Calculated properties

Calculations on Ag1 Cu2 in #164 with DFT-PBEsol yield an E$_{f}$ of 0.11 eV atom⁻¹.
With HSE03, we obtain for a neutral zinc-on-copper antisite defect in Ca3 Cu2 Sb4 Zn2 in #164 (44-atom simulation cell) an electronic density of states near the Fermi level (within about 0.4 eV) of 0.178 states/eV per atom.
With DFT (LDA), we obtain for the (110) surface of Ga-III in I4/mmm (18.0 Å film) (remark: doubtful: it includes the strain energy of another functional's geometry) a γ$_{surf}$ of 0.77 J/m². In experiments on Ga (Cmce), the mean surface energy is 0.77 J/m² (293 K).
With DFT-PBEsol, we obtain for a neutral Si vacancy (next to 4 Hf, 4 Si and 1 Ti) in HfTiNbSi6 in Cm (36-atom cell) an electronic density of states near the Fermi level (within about 0.4 eV) of 0.611 states/eV per atom.
With DFT (LDA), we obtain for Fe1 N4 in #2 an electronic density of states near the Fermi level (within about 0.2 eV) of 0.380 states/eV per atom and a highest spin magnetic moment among all atomic sites of 0.104 Bohr magnetons.
Calculations on Al2 Au2 Ba1 Mg1 in #164 with DFT-r2SCAN yield a lattice constant a of 4.502 Å and a cell length c of 7.922 Å.
Calculations on Ag1 Co1 Cu2 In1 in #63 with DFT-PBEsol yield a magnetic moment per atom of 0.33 Bohr magnetons per atom.
Calculations on substitutional indium on the palladium site (site 2 of 3) in Pd4 Zr3 in #148 (substituted fraction x = 1/16) with DFT-PBEsol yield an electronic density of states near the Fermi level (within about 0.4 eV) of 0.842 states/eV per atom.
Calculations on Al1 In2 N3 in #156 with WC yield a calculated largest gap near E$_{F}$ of 0.314 eV and a calculated gap between the highest occupied and lowest unoccupied levels of 0.314 eV.
With rev-vdW-DF2, we obtain for the (100) surface plane of avogadrite (KBF$_{4}$) in #62 (8.6 Å thick film) (remark: doubtful: it includes the strain energy of another functional's geometry) a γ$_{surf}$ of 0.30 J/m².
Calculations on a neutral germanium vacancy in Al1 Ge2 O7 Y1 in #5 (33 atoms per supercell, pure elements as reference) with LAK (remark: doubtful: it includes the strain energy of another functional's geometry) yield a formation energy E$_{f}$ of 10.86 eV.
With DFT-r2SCAN, we obtain for C1 Hf4 N2 in #1 a volume of 13.5 Å3/atom.
Calculations on the Ni3 Ti1 Zn2(110) surface in #123 (7.7 Å thick film) with DFT-PBEsol yield a γ$_{surf}$ of 1.92 J/m².
With DFT-PBEsol, we obtain for neutral interstitial hydrogen in Ca1 Pd6 Ta1 in #123 (32-atom simulation cell) (remark: doubtful) an electronic density of states near the Fermi level (within about 0.4 eV) of 0.234 states/eV per atom.
Calculations on Sn3Ge5Si4 in Pm with SG4 yield an E$_{f}$ of 0.08 eV atom⁻¹.
Calculations on a neutral iridium vacancy in Ga2 Ir2 Ta2 Zr1 in #166 (28 atoms per supercell, pure elements as reference) with DFT-HSE06 (remark: doubtful: it includes the strain energy of another functional's geometry) yield a formation energy E$_{f}$ of 5.46 eV.
With HSE12, we obtain for the (010) surface of La3In2Ga2 in C2/m (10.4 Å film) a WF of 3.07 eV.
With TASK, we obtain for the Al6 As5 P1(100) surface in #5 (12.0 Å thick film) an ionization potential of 5.81 eV.
With DFT-PBEsol, we obtain for the Ga2 Ir1(10-10) surface in #189 (6.1 Å thick film) (remark: doubtful) an electronic density of states near the Fermi level (within about 0.2 eV) of 0.591 states/eV per atom.
With DFT-HSE06, we obtain for P substituting for C in LaCo3CuC in P6/mmm (1 in 6) a substitution energy E$_{sub}$ of -1.35 eV.
Calculations on Bi2 Se1 Te2 in #8 with DD-PBE0 yield a calculated band-gap energy of 0.49 eV. In experiments on Bi2 Se1 Te2 (kawazulite, rhombohedral tetradymite-type, R-3m), the band gap is 0.3 eV (single crystal, 295 K, infrared reflectance with Kramers-Kronig analysis).
With DFT-HSE06, we obtain for substitutional tin on the gallium site (site 6 of 7) in Ga7 In1 P1 Sb7 in #8 (substituted fraction x = 1/14) a calculated largest gap near E$_{F}$ of 0.480 eV and a calculated gap between the highest occupied and lowest unoccupied levels of 0.000 eV.
Calculations on the In3 S6 Sb1(010) surface in #11 (5.8 Å thick film) with DFT-PBEsol yield an EA of 4.98 eV.
With DFT-HSE06, we obtain for La3Ni3Ge2 in Cmcm (remark: doubtful: it includes the strain energy of another functional's geometry) an E$_{f}$ of -0.60 eV atom⁻¹.